CuGa3P2Se2 (space group P-4m2) | r2SCAN meta-GGA | cell volume per atom 21.0 Å³ per atom
Ba2GeTe4 (space group I-42m) | r2SCAN+rVV10 | cell volume per atom 38.2 Å³ per atom
LuRuO4 (space group P2/c) | r2SCAN meta-GGA | net magnetization 0.00 μB per atom
Tl3BiCl6 (space group P21/c) | DD-RSH-CAM with spin-orbit coupling | theoretical energy by which the lowest direct gap exceeds the band gap with the DD-RSH-CAM functional 0.00 eV
U3Si (triuranium silicide) (space group I4/mcm) | DFT (PBE) | net magnetization 0.00 μB per atom
LiVF3 (space group Fddd) | r2SCAN+rVV10 | max. atomic moment 2.18 μB | magnetisation μ_0M 0.00 T | energetic preference for ferromagnetism over the lowest-lying alternative ordering -111 meV per magnetic atom
LaAsTe (space group Pnma) | r2SCAN+rVV10 | cell volume per atom 28.7 Å³ per atom; vs expt.: volume 28.05 Å³/atom (153 K, diffraction)
KYGeS4 (space group P21) | HSE06 hybrid DFT | theoretical band gap E_g 3.46 eV; vs expt.: band gap 3.15 eV
Co2Ga5Ge (space group Pnnm) | r2SCAN meta-GGA | cell volume per atom 15.4 Å³ per atom
Sb2C4O3 (space group P-3) | r2SCAN+rVV10 | net magnetization 0.00 μB per atom
Sr2Fe3O6Te (space group I4/mmm) | r2SCAN meta-GGA | net magnetization 0.00 μB per atom
LaTaO4 (lanthanum tantalate) (space group Cmcm) | r2SCAN meta-GGA | theoretical band gap E_g 3.44 eV
Ag6Si2O7 (space group P2/c) | DD-r2SCANH with spin-orbit coupling | offset of the lowest direct gap above the band gap computed with DD-r²SCANH 0.31 eV
Co2Mn3TiO8 (space group C2/m) | r2SCAN meta-GGA | E_form -2.06 eV atom⁻¹
Sr3LaMn2O8 (space group Amm2) | r2SCAN+U | cell volume per atom 13.2 Å³ per atom
PbCoF8 (space group R-3) | r2SCAN meta-GGA | theoretical smallest valence-to-conduction band separation at the same k-point 0.99 eV
RaGa2Cl8 (space group P422) | HSE06 hybrid DFT | theoretical band gap E_g 5.27 eV
trirutile-type nickel tantalate | DFT (PBE) | crystal density 8.24 g/cm^3 | E_hull (compound itself excluded from the hull) 35 meV/atom | cohesive energy 6.78 eV atom⁻¹
half-Heusler HfNiSn (space group F-43m) | r2SCAN meta-GGA | E_form -0.68 eV atom⁻¹
Na2LiGaP2 (space group P-4m2) | HSEsol | net magnetization 0.00 μB per atom
KNaCr2S4 (space group Imma) | DFT (PBE) | E_form -0.88 eV atom⁻¹
CoWN2 (space group P63/mmc) | r2SCAN meta-GGA | max. atomic moment 2.46 μB | energetic preference for ferromagnetism over the lowest-lying alternative ordering -9 meV per magnetic atom
MnF3 (manganese(III) fluoride) (space group C2/m) | r2SCANh | theoretical smallest valence-to-conduction band separation at the same k-point 3.31 eV | crystal density 3.92 g/cm^3; vs expt.: MnF3 (triclinic, distorted rhombohedral, P-1): density 3.66 g/cm³ (powder, X-ray diffraction)
TlMnHI2 (space group P4/mmm) | r2SCAN+U+rVV10 | theoretical band gap E_g 1.08 eV